rev-vdW-DF2 predicts that the formation of surface-bound CHCHCHCCH from adsorbed cyclo[CCHCHCHCH] on the Si termination of IrSi(011) (lattice constants b < a < c) (remark: not checked against measurements) has a reaction energy (each species adsorbed separately) of 0.16 eV.
LAK predicts that interstitial H in a stack of amorphous SiO$_{2}$ between Ru(0001) electrodes with 1.1 more O per nm² (9.7 Å off the electrode's outermost plane at interface 1, located in a-SiO$_{2}$, 10.5×10¹³ per cm²) (remark: one site in one model) has a charge state at the electrode's Fermi level of 1 e, a number of Bader electrons that the electrode gains from the defect of 0.54 and a Bader charge of the H atom of 0.68 e.
rev-vdW-DF2//r2SCAN+rVV10 gives the reaction SiCl2(g) → SiCl2* (addition to dangling bonds; the Si atom bridges the two sites) at an atom of a step's edge and a top atom bonded to it (bare C and bare Si) on otherwise H-terminated 4H-SiC(0001) with bilayer steps (2.62 nm² slab cell) (remark: not checked against measurements) a reaction energy (from the separated reactants to the product) of -1.99 eV.
RPBE gives C at the coincidence interface of Mo(001) with TiN(001) (one solute atom per 0.79 nm², matched at 8:9 surface cells, rotated by 45°, TiN strained by -0.7% and -0.7%) (remark: not checked against measurements; an idealized interface, with no sites tried inside the TiN) a segregation energy from an interstitial site in bulk Mo (negative if bound) (most stable site) of -2.05 eV.
DFT-r2SCAN gives an O atom (bonded to 2 Ga and 1 Zn; to 2 Ga and 2 Zn without the defect; 2.65 Å from the defect) at an O vacancy holding one H (charge +1; as H on metal; the missing O was bonded to 2 Ga and 1 Zn; nearest metals Ga at 1.7 Å, Ga at 1.8 Å, Zn at 3.4 Å, Ga at 3.9 Å and In at 3.9 Å) in a-InGaZnO$_{4}$ (low density, 5.24 g/cc) (remark: such values missed their lab check; a learned potential made the glass) a quadrupole coupling C_Q of ¹⁷O of -4.02 MHz and a field-gradient asymmetry η of 0.78.
r2SCAN+rVV10 gives NF$_{3}$ precursor or reactant on a fluorinated monoclinic ZrO$_{2}$(-111) surface with 18.0 fluorine atoms per nm² (not dissociated, surface concentration 0.75E14 cm-2) (remark: the surface is metastable, as it has a lower form) a shortest bond from adsorbate N to surface Zr of 3.11 Å and a largest change in F-N bond length on adsorption of -0.014 Å.
B2GP-PLYP-D3(BJ)//ωB97X-D3(BJ) predicts that the gas-phase dissociation CH2SiMe3 → CH3Si(CH2)CH3 + CH3 (parent molecule: trimethylsilylmethyl radical) (remark: not checked against measurements) has a bond dissociation energy at 0 K of 2.25 eV.
rev-vdW-DF2 predicts that the reaction Al(CH3)ClF* → AlClF* + CH3* on Al-terminated γ-TiAl(110) (remark: this method missed its lab check) has an activation barrier from the adsorbed reactant of 0.60 eV and an energy of the transition state relative to the gas-phase reactant of -1.21 eV.
DFT-r2SCAN predicts that manganese replacing lanthanum in hexagonal La$_{2}$O$_{3}$ in P-3m1 (N↑ − N↓ equivalent to 1 μB at q = +3 and 2 μB at q = +2) (remark: the spin is unsure; may be a broken-symmetry spin state; one charge would lose its carrier to a band; the host itself traps this carrier about as well; this method missed its lab check) has a transition level above valence band (+3/+2) of -0.09 eV and a transition level below conduction band (+3/+2) of 4.32 eV.
PBE0-D3(BJ)//ωB97X-D3(BJ) gives the gas-phase protolysis Rh(cod)Cp + HCl → Rh(cod)Cl + CpH (cod: 1,5-cyclooctadiene) (remark: the same calculation in ωB97M-V missed its lab check on activation energies; the saddle lies below the separated products) an activation enthalpy at 298 K (from separated reactants, singlet path) of 70.6 kJ/mol.
DFT-r2SCAN predicts that Si-site In at a full 60° dislocation in Si in Fd-3m (Burgers vector 1/2⟨110⟩, line along ⟨110⟩, glide plane (111), core structure: glide set, with a 5/7 ring and its core atoms paired along the line, one defect per 15.4 Å of line) (remark: this method missed its lab check) has a binding energy to the dislocation (positive if they attract, Fermi level 0.21 eV above the valence band) of 1.21 eV and a binding energy to the dislocation (positive if they attract, Fermi level 0.34 eV above the valence band) of 1.21 eV.
detailed balance with unit sticking on optB88-vdW//rev-vdW-DF2 predicts that H$_{2}$O on Si-terminated TaSi$_{2}$(10-12) (remark: the same calculation in rev-vdW-DF2 missed its lab check on binding energies) has a log10 of the desorption rate constant in s⁻¹ (200 °C) of 11.2, a log10 of the desorption rate constant in s⁻¹ (300 °C) of 11.8 and a log10 of the desorption rate constant in s⁻¹ (400 °C) of 12.2.
B2GP-PLYP-D3(BJ)//ωB97X-D3(BJ) predicts that the gas-phase dissociative ionization e⁻ + SiMe2F2 → SiMe2F⁺ + F + 2 e⁻ (remark: not checked against measurements) has a thermochemical threshold energy at 0 K of 13.67 eV.
RPBE on r2SCAN+rVV10 geometries gives a shorted metal-ferroelectric-metal structure of Pca2_1 Hf$_{0.5}$Zr$_{0.5}$O$_{2}$(001) with W(110) as top and bottom electrodes (8 cation planes thick, ordered alloy, bcc W strained to fit the film, abrupt single-domain model, polarization counted from cubic fluorite, with W in place of all the outermost cations and 1 O added for each outermost cation at its top interface, at the top electrode) (remark: the same calculation in r2SCAN+rVV10 missed its lab check; includes any change in the interface's bonding) a change in the electron barrier on polarization switching (pointing away from the electrode minus toward it) of 0.83 eV.
r2SCAN+rVV10 predicts that a full inhibitor layer of butanethiol (bound by BuSH → C4H9S* + ½ H2) on clean TiN(100) surface (1.78 nm² slab cell, inhibitor loading 5.6 molecules/nm²) (remark: its electronic state is in doubt) has a diameter of the widest opening once the most weakly held molecule is removed of 0.3 Å, a fraction of the surface covered by the molecules' van der Waals spheres of 1, a diameter of the widest opening of 0.1 Å and a mean height of the molecules' top atoms above the surface of 7.6 Å.
DFT-r2SCAN gives CdTe in F-43m (stretched along [111], otherwise unconstrained) (remark: this method missed its lab check) an ideal tensile strength (first peak of the true stress) of 6.56 GPa and a ratio of the ideal strength to the Young's modulus of 0.127.
scalar-relativistic r2SCAN gives a pair of neutral Br and Xe atoms in vacuum (state: lowest found, ratio: interaction energy / unscreened nuclear repulsion energy) (remark: not checked against measurements) a screening function (2.2 Å apart) of 0.000248, a screening function (2.4 Å apart) of 0.000111, a screening function (2.6 Å apart) of 3.88e-05, a screening function (2.8 Å apart) of 3.36e-06 and a screening function (3 Å apart) of -1.15e-05.
DD-RSH-CAM predicts that interstitial C in wurtzite CdSe in P63mc (remark: a lower state may be missing; spin-orbit coupling matters here, and is left out; a charge may not be stable; this method missed its lab check) has a transition level above valence band (+4/+3) of 0.09 eV and a transition level below conduction band (+4/+3) of 2.02 eV.
r2SCAN-D4//ωB97X-D3(BJ) predicts that the gas-phase dissociative ionization e⁻ + BCl2(NHMe) → BCl(NHMe) + Cl⁺ + 2 e⁻ (remark: not checked against measurements) has a thermochemical threshold energy at 0 K of 18.07 eV.
RPBE on rescaled r2SCAN geometries predicts that a self-supporting film (orientation (110), thickness 1.21 nm) of Rh in Fm-3m (9 monolayers) (remark: this method missed its lab check on elements' work functions) has a work function of 4.34 eV.
ωB97M-V//ωB97X-D3(BJ) gives the gas-phase dissociative electron attachment e⁻ + TaCl4(NHMe) → TaCl4 + NHMe⁻ (remark: not checked against measurements) a thermochemical threshold energy at 0 K of 2.97 eV.
harmonic transition-state theory on RPBE//rev-vdW-DF2 predicts that the reaction Ru(acac)3* → Ru(CH3C(O)CHC(CH2)O)(acac)2* + H* on Ru(0001) precovered with 12.6 Si per nm² (1.59 nm² cell, acac: acetylacetonate) (remark: the layer has a lower arrangement that the search missed; the barrier may be far too high, as the path may not begin at the reactant's lowest pose; the surface itself rearranges; the layer rearranges into a lower form than its reference; the search may have missed a lower arrangement of the layer; only an estimate, as no saddle converged; may be too fast, as any rise to the separated fragments isn't counted) has a log10 of the reaction probability per collision from the gas (300 °C) of -24.7.
PBEsol on rescaled r2SCAN geometries predicts that a self-supporting film (orientation (110), thickness 1.09 nm) of Ir in Fm-3m (8-atomic-layer slab, ordered N adsorption on the top side at a coverage of 9.5 × 10¹⁴ atoms/cm², conduction along [1-10] at 300 K) (remark: not checked against measurements; for the clean film: a lower magnetic state may have been missed; for the clean film: functionals differ widely on its moments) has a ratio to the clean film's ballistic conductance (along the same crystal direction) of 0.877.
rev-vdW-DF2 gives the reaction CH3N* → CH3* + N* on Al-terminated Al3Ta(110) (remark: this method missed its lab check) an activation barrier from the adsorbed reactant of 2.06 eV.
CCSD(T)//ωB97X-D3(BJ) gives the electron-impact fragmentation of RuO$_{2}$ gas into the cation RuO⁺ and the atomic anion O⁻ (remark: not checked against measurements; some of this molecule's thresholds have a large triples correction; a ground state's spin is unsure; spin-contaminated) a thermochemical threshold energy at 0 K of 12.66 eV.
DFT-r2SCAN gives Al in Fm-3m (under (111)[-1-12] shear, all other stress components relaxed) a distance between the Al-Al neighbours that the load stretches most (at 0% shear strain) of 2.820 Å, a distance between the Al-Al neighbours that the load stretches most (at 1.4% shear strain) of 2.830 Å, a distance between the Al-Al neighbours that the load stretches most (at 3.5% shear strain) of 2.846 Å, a distance between the Al-Al neighbours that the load stretches most (at 7% shear strain) of 2.879 Å, a distance between the Al-Al neighbours that the load stretches most (at 10.5% shear strain) of 2.919 Å and a distance between the Al-Al neighbours that the load stretches most (at 14% shear strain) of 2.966 Å.
DFT-r2SCAN predicts that Y/Ta co-substituted HfO$_{2}$ (monoclinic, P21/c) with cation fractions of 12.5% and 12.5%, respectively (fully relaxed, single Hf$_{24}$Y$_{4}$Ta$_{4}$O$_{64}$ SQS) has a mean static permittivity (at fixed strain) of 18.8, a lowest principal static permittivity (at fixed strain) of 15.3, a middle principal static permittivity (at fixed strain) of 19.5 and a highest principal static permittivity (at fixed strain) of 21.6.
LC-ωPBE-D3(BJ)/SMD//B3LYP-D4 predicts that the aqueous oxidation of the Si-Si bond of Si(OH)3-SiH3 (a cluster model of silicon) by H2O2 with H3O⁺ (3 further explicit waters, etchant at 1 mol/L, its parts already together, multistep oxidation) (remark: this method missed its lab check) has a Gibbs energy barrier at 25 °C (largest rise from the reactants or any minimum reached first) of 107.2 kJ/mol and a log10 of the Eyring rate per bond in s⁻¹ (25 °C, 1 mol/L of preassociated etchant) of -6.0.
binary-encounter-Bethe (BEB) theory on Hartree-Fock orbitals with an ωB97M-V threshold gives gaseous Zr(tBu)Cl3 (name: (tert-butyl)trichlorozirconium) (remark: not checked against measurements; Hartree-Fock's electronic state may differ from DFT's) an electron-impact ionization rate coefficient (Maxwellian electrons, kT = 2 eV) of 4.1e-16 m³/s, an electron-impact ionization rate coefficient (Maxwellian electrons, kT = 3 eV) of 3.7e-15 m³/s, an electron-impact ionization rate coefficient (Maxwellian electrons, kT = 5 eV) of 2.7e-14 m³/s and an electron-impact ionization rate coefficient (Maxwellian electrons, kT = 10 eV) of 1.5e-13 m³/s.
scalar-relativistic MP2 gives a pair of neutral K and Y atoms in vacuum (ΔE = E$_{pair}$ − ΣE_atom, lowest electronic state identified) (remark: not checked against measurements) an interaction energy (2.6 Å apart) of 1.219 eV, an interaction energy (2.8 Å apart) of 0.831 eV and an interaction energy (3 Å apart) of 0.611 eV.
r2SCAN+rVV10 gives P42/nmc-phase Hf$_{0.5}$Zr$_{0.5}$O$_{2}$ with 6.25% Sc cation substitution, charge-compensated by vacancies on 1.56% of O sites, plus uncompensated vacancies on another 1.56% of O sites (fully relaxed, single Hf$_{15}$Zr$_{15}$Sc$_{2}$O$_{62}$ SQS) (remark: not checked against measurements) a Hill bulk modulus of 190 GPa and a Hill shear modulus of 64 GPa.
In experiments on V6Si5 (Ibam), the formation enthalpy is -557 kJ/mol (give or take 0.021). rev-vdW-DF2 predicts that V$_{6}$Si$_{5}$ in Ibam has a formation energy of -0.51 eV per atom.